DFT results

At the r²SCAN+D3(BJ)-ATM level, Ti$_2$WB$_2$ (titanium tungsten boride) in P4/mbm shows a cell volume per atom of 11 Å³/atom.
At the GAM level, the (010) surface of Ca3SiO4Br2 in P-1 (14.6 Å film) (remark: doubtful: it includes the strain energy of another functional's geometry) shows a surface energy per unit area of 0.4 J m-2.
At the DFT-PBEsol level, intermetallic Ba$_2$MgAgAl$_4$ in C2/m shows a ΔH$_f$ of -0.1 eV/atom.
At the DFT-HSE06 level, the (0001) facet of intermetallic PdAu$_3$ in P6$_3$/mmc (9.4 Å film) shows a calculated VBM–CBM gap of 0.0 eV.
At the MS-PBEl level, enargite-type Cu$_3$S$_4$Sb shows a N(E) within ~0.4 eV of E$_F$ of 0.212 states/eV per atom.
At the DFT-HSE06 level, Co substituting for Ru in RuCuAl4 in I4/mmm (1 in 4) shows a N(E) within ~0.4 eV of E$_F$ of 0.354 states/eV per atom.
At the PET-MAD-S 1.6 (machine-learned potential) level, the neutral hydrogen interstitial (H$_{\mathrm{i}}$) in Y$_5$S$_6$ (yttrium sulfide) in C2/m (33-atom cell, S-rich) shows a ΔE$_f$ of 0.1 eV.
At the vdW-DF-cx level, a neutral Au vacancy (next to 1 Ag and 6 Ba) in Ba6PdAu2Ag in R3 (30-atom cell) shows a N(E) within ~0.4 eV of E$_F$ of 0.590 states/eV per atom.
At the DFT-HSE06 level, Ag$_2$Ba$_2$CoO$_2$Se$_2$ in I4/mmm shows a largest local magnetic moment (spin contribution) of 2.661 μB. Experimentally, Ag2Ba2CoO2Se2 (I4/mmm) has an ordered moment of 3.97 μB (for Co, 5 K, powder neutron diffraction).
According to DFT-PBEsol, the (11$\bar{2}$0) facet of Ba$_3$As (barium arsenide) in R$\bar{3}$m (6.9 Å film) has a surface energy per unit area of 0.4 J m-2.
At the DFT-PBEsol level, Mn$_2$Sn$_3$O$_8$ (manganese tin oxide) in C2/m (remark: without LO-TO splitting) shows a highest optical phonon frequency at Γ of 614 cm-1.
At the optB88-vdW level, silicon on the germanium site (SiGe) in BaAl$_2$Ge$_2$ (barium aluminum germanide) in I4/mmm (1 in 10) (remark: doubtful: it includes the strain energy of another functional's geometry) shows a substitution energy E$_{sub}$ of 0.3 eV.
According to sX-LDA, the (100) facet of AuRbS$_2$Se in C2/c (9.1 Å film) (remark: doubtful: the cells may differ in a second way, such as a distortion that only some of them made, so their differences needn't come from the stated change) has a calculated VBM–CBM gap of 2.1 eV.
According to HSE06+D3, AlBiSe in P21/m has a lattice parameter a of 6.349 Å, a b-axis lattice constant of 3.967 Å, a unit-cell edge length c of 7.509 Å, a calculated density of 5.735 g/cc, an average nearest-neighbor distance of 2.536 Å and a lattice parameter β (conventional cell) of 105.4 deg.
At the PBEsol+DMFT level, CaFeGaO$_4$ (calcium iron gallium oxide) in Cmcm shows a largest lasting magnetic moment of any d shell in the paramagnetic regime of 4.689 μB and a max. d-shell μ$_{inst}$ of 4.718 μB.
At the HSEsol level, indium on the gallium site (InGa) in intermetallic Sc$_4$Pt$_3$Ga in R$\bar{3}$m (1 in 4) shows a N(E) within ~0.4 eV of E$_F$ of 0.434 states/eV per atom.
According to MS-PBEl, cadmium on the mercury site (CdHg) in orthorhombic mercury oxide (1 in 16) (remark: doubtful: it includes the strain energy of another functional's geometry) has a substitution energy E$_{sub}$ of -1.0 eV.
According to r²SCAN+rVV10, selenium on the phosphorus site (SeP) (site 3 of 4) in Al$_5$As$_3$Ga$_2$P$_4$ in R3m (1 in 16) has a calculated largest energy gap near the Fermi level of 1.189 eV and a calculated ε(lowest unoccupied) − ε(highest occupied) of 0.000 eV.
According to r²SCAN+SOC, tantalum on the titanium site (TaTi) in intermetallic Ti$_2$Ni$_2$Ag in P4/mbm (1 in 12) has a substitution energy E$_{sub}$ of 0.6 eV.
At the PET-OMAD-S (machine-learned potential) level, a neutral silicon-on-titanium antisite defect (SiTi) in Fe$_4$TiSi$_3$ (iron titanium silicide) in P4/mmm (32-atom cell, from the pure elements) shows a ΔE$_f$ of 0.8 eV.
At the r²SCAN+SOC level, antimony on the silicon site (SbSi) (6-fold site) in Zr$_2$Ni$_{12}$Si$_7$ (zirconium nickel silicide) in P$\bar{3}$ (1 in 14) shows a N(E) within ~0.4 eV of E$_F$ of 0.516 states/eV per atom.
At the r²SCAN+D3(BJ)-ATM level, the (010) surface of La2ScTiO6 in P21/c (5.7 Å film) shows an electron affinity χ of 2.0 eV.
At the DFT-r2SCAN level, intermetallic TaAu in P4/mmm shows a lattice parameter a of 2.885 Å, a unit-cell edge length c of 4.157 Å, a calculated density of 18.13 g/cc, an average nearest-neighbor distance of 2.885 Å and a shortest nearest-neighbor distance of 2.885 Å.
According to DD-r²SCANH, hafnium on the zinc site (HfZn) in chalcopyrite zinc silicon diphosphide (1 in 8) (remark: doubtful: a hybrid seldom loses a moment, so this one has probably kept a false state from its start) has a calculated largest energy gap near the Fermi level of 1.398 eV, a calculated ε(lowest unoccupied) − ε(highest occupied) of 0.000 eV, a total magnetic moment per cell of 0.000 μB and a largest local magnetic moment (spin contribution) of 0.000 μB. As measured, undoped ZnSiP2 (chalcopyrite, I-42d) has a band gap of 2.15 eV (single crystal, 77 K, pseudodirect, lowest of three valence bands, polarized optical absorption).
According to DSH, a neutral zinc monovacancy (VZn) (site 2 of 3) in MgZn$_3$O$_4$ (magnesium zinc oxide) in Cc (32-atom cell) has a calculated ε(lowest unoccupied) − ε(highest occupied) of 1.760 eV, a total magnetic moment per cell of 2 μB and a largest local magnetic moment (spin contribution) of 0.783 μB.
According to DFT-HSE06, a (10-10) film of RbVBr3 (about 13 Å thick, with Na for the outermost Rb) has a valence band maximum below the vacuum level of 5.1 eV.
At the DFT-r2SCAN level, the (110) surface of LaSc5Zn4 in P4/mmm (4.7 Å film) shows a N(E) within ~0.2 eV of E$_F$ of 1.268 states/eV per atom.
At the SevenNet-l3i5 (machine-learned potential) level, the neutral copper interstitial (Cu$_{\mathrm{i}}$) in ZnSnO$_3$ (zinc tin trioxide) in R32 (40-atom cell, from the pure elements) shows a ΔE$_f$ of 2.4 eV.
According to DFT-r2SCAN, Hg substituting for Al (5-fold site) in Ti2CoCu3Al2 in Pm (1 in 8) has a lattice parameter a of 5.674 Å, a b-axis lattice constant of 3.276 Å, a unit-cell edge length c of 5.840 Å and a change in cell volume per atom of 1.446 %.
According to PBEsol+DMFT, Fe$_2$CoSnN (iron cobalt tin nitride) in P4/mmm has a largest lasting magnetic moment of any d shell in the paramagnetic regime of 1.080 μB and a max. d-shell μ$_{inst}$ of 1.988 μB.
According to rSCAN, K$_2$SrSnBr$_6$ (potassium strontium tin bromide) in R3 has a calculated largest energy gap near the Fermi level of 3.721 eV and a calculated ε(lowest unoccupied) − ε(highest occupied) of 3.721 eV.
At the DFT-PBEsol level, the (100) surface of AgAl in P4/nmm (4.3 Å film) shows an electron work function of 4.3 eV.